DFT results

Crystal & Space group & System & Functional & Remark & Result & measured \\
\hline
PdPt$_4$SnP & P4/mmm, tetragonal & (001) slab, differently terminated & r2SCAN & - & surface energy γ 1.39 J/m² & - \\
Th$_3$Pa & Pm$\bar{3}$m, cubic & - & PBE & - & total magnetic moment per atom 0.00 Bohr magnetons per atom & - \\
H|Ge1Si1|H at +1% strain with 8.4×10¹² holes per cm² & - & - & r2SCAN & - & electric-field-induced band gap shift 17 meV; V$_g$ -0.903 V; gate-stack CET 1.73 nm & - \\
TiRh & P4/mmm & - & r2SCAN+rVV10 & - & total magnetic moment per atom 0.00 Bohr magnetons per atom & - \\
PrOS & Cmce & - & HSE06 & 4f moments left out & total magnetic moment per atom 0.00 Bohr magnetons per atom & - \\
Sr$_2$RhSbO$_6$ & P2$_1$/c, monoclinic & - & r2SCAN+rVV10 & - & D$_{calc}$ 6.60 g/cm^3; E$_{coh}$ per atom 5.17 eV atom⁻¹ & - \\
tetrakis(methylsulfanyl)silane (250 °C) & - & - & B3LYP-D3(BJ) & - & transition-structure energy on the oxide substrate 0.88 eV; reaction energy on the oxide surface -0.65 eV & - \\
PbCuAsS$_3$ & Pmn2$_1$, orthorhombic & - & r2SCAN+rVV10 & - & V/N 22.5 A^3/atom & volume = 22.44 Å³/atom (diffraction) \\
Br–Si–Si–OH surface dimer under +1.5% strain & - & - & PBE & - & E$_{strain}$ + E$_{steric}$ 0.01 eV per dimer; E$_{ion}$ 4.93 eV & - \\
KMgP & P4/nmm, tetragonal & (001) slab & r2SCAN+rVV10 & - & surface energy γ 0.25 J/m² & - \\
CdZrF$_6$ & R$\bar{3}$, rhombohedral & - & r2SCAN & - & total magnetic moment per atom 0.00 Bohr magnetons per atom & - \\
Rb$_2$SrBr$_4$ & C2, monoclinic & - & HSE06 & - & calculated E$_{gap}$ 5.20 eV & - \\
TiCl2F2 & I4/mmm & - & r2SCAN+rVV10 & - & V/N 20.7 A^3/atom & - \\
TiN/1.2 nm HfO$_2$/0.5 nm SiO$_2$ (O plane: 3 C, contact plane: 4 Ta, 2nd plane: 2 C) & - & - & LDA & - & transistor threshold voltage V$_{TH}$ 0.199 V; Q$_{ch}$/q 10.7 10¹²/cm²; effective work function of the gate electrode (Φ$_m$,eff) 4.39 eV; interfacial work of separation 8.37 J/m² & - \\
CsHS & I4/m & - & r2SCAN+rVV10 & - & D$_{calc}$ 3.65 g/cm^3; energy relative to competing phases -198 meV/atom; E$_{coh}$ per atom 3.04 eV atom⁻¹ & - \\
TON-SiO$_2$ (1 –NH– linkers) & - & - & PBE-D3 & - & bulk modulus 22.9 GPa; refr. index 1.457; ε$_{static}$ 3.68 & - \\